Computed values

formula & symmetry & system & expt. & theory & remark & result \\
\hline
CrGeO$_{4}$ & Cmmm & - & - & PBE & - & net magnetic moment μ 0.33 μB/atom \\
Ti$_{4}$C$_{3}$N & Pm$\bar{3}$m & -1.5% [001] uniaxial strain & - & PBE+D2 & - & volume 9.8 A^3/atom \\
TiCoSi & Pnma & lattice parameters set to VCoSi values & - & PBEsol & doubtful: the average over energy may be far from the value at the Fermi level itself, and can even change the other way & density of states within about 0.4 eV of the Fermi energy 0.730 states/eV per atom \\
In$_{2}$AlAs$_{3}$ & P3m1 & - & - & PBE+D3(BJ) & - & E$_{form}$ -0.23 eV atom⁻¹ \\
NaBi$_{2}$ & Fd$\bar{3}$m & - & - & LDA & doubtful: the k-mesh, or the interpolation on it, may be too coarse & density of states within about 0.2 eV of the Fermi energy 0.616 states/eV per atom \\
rock-salt CaO & - & under 6 GPa & CaO (Fm-3m) at ambient pressure: highest zone-centre phonon = 295 cm⁻¹ (infrared dielectric response) & rigid-ion Morse (force field) & without LO-TO splitting & maximum zone-center phonon frequency (no LO-TO splitting) 436 cm⁻¹ \\
Si$_{5}$Ge$_{3}$Sn$_{2}$ & R3m & (0001)-plane biaxial strain: +0.75% & - & PET-OMat-S (machine-learned potential) & - & volume 24.5 A^3/atom \\
TaTi$_{4}$C$_{5}$ & R$\bar{3}$m & - & - & r2SCAN & - & volume 10.4 A^3/atom \\
WMoO$_{6}$ & P4/mmm & under 8 GPa & - & PBEsol & - & volume 13.3 A^3/atom \\
InCuSn$_{2}$ & Pmma & - & - & PBEsol & - & density of states within about 0.2 eV of the Fermi energy 0.406 states/eV per atom \\
B2 NiMn & Pm-3m & +1% biaxial strain in the (001) plane & - & PET-OMat-S (machine-learned potential) & - & E(ε) − E(0) 0.851 meV per atom; half-trace of the in-plane stress tensor (compression negative) 1.124 GPa \\
NaScNb$_{2}$O$_{6}$ & P4/mmm & - & - & MACE-MPA-0 (machine-learned potential) & - & softest optical mode frequency at q = 0 (negative if unstable) -274.4 cm⁻¹ \\